compound  symmetry  measured  functional  remark  result
Lu3MgPd4  Im-3m  -  r2SCAN, for the best-conducting or the mean polarisation  -  energy ħω_pl of the lowest plasma resonance (highest-conductivity or mean polarisation) 12.33 eV
K2PdAs2  Cmcm  -  r2SCAN, of the electrons alone, at long wavelengths  -  birefringence δ 0.614; n 2.744
ScTaN2  P6_3/mmc  -  DFT (r2SCAN)  only rough, in a semimetal  E_p,mid/E_p,max of the three principal plasma energies 1
TlScTe2  R-3m  -  r2SCAN+rVV10  without LO-TO splitting  highest-frequency Γ mode without LO–TO splitting 237 cm^-1
YPd2Be3  R-3m  -  DFT-PBEsol  -  theoretical density 6.16 g/cm3; total DOS at the Fermi energy 0.36 per eV per atom
TaSe2Cl2  C2/m  -  hybrid DFT (HSE06)  -  calculated minimum direct energy gap 1.27 eV
Mg2Hg3(AsO4)2  P-1  -  r2SCAN+rVV10  -  enthalpy of formation -1.62 eV/atom
LuTiO3  Pnma  -  r2SCAN+U  -  maximum local moment m_max 0.68 μB; J_s 0.21 T; energy of the lowest non-ferromagnetic order relative to the ferromagnetic state 4 meV per magnetic atom
YBF  R-3m  -  r2SCAN+rVV10, for the best-conducting or the mean polarisation  -  interband onset energy (interband ε₂ = 1, best-conducting or average polarisation) 0.89 eV; energy ħω_pl of the lowest plasma resonance (highest-conductivity or mean polarisation) 0.63 eV
Sr2GeS4  P2_1  -  r2SCAN+rVV10  -  net magnetic moment μ 0.00 μB per atom
ZnSi2As2  I4_1/amd  -  DFT (r2SCAN)  -  enthalpy of formation -0.18 eV/atom
SrPb2As2  P-3m1  -  r2SCAN+rVV10  -  net magnetic moment μ 0.00 μB per atom
B2 ScRu  Pm-3m  -  DFT (r2SCAN)  -  net magnetic moment μ 0.00 μB per atom
CsRbPtP2  Cmcm  -  r2SCAN+rVV10  -  V/N 29.2 A^3/atom
ScPt2Ga  P6_3/mmc  -  DFT (r2SCAN)  -  V/N 17.1 A^3/atom
CoSn2  Fm-3m  CoSn2 (I4/mcm): volume = 18.42 Å³/atom (diffraction)  DFT (r2SCAN)  -  V/N 19.3 A^3/atom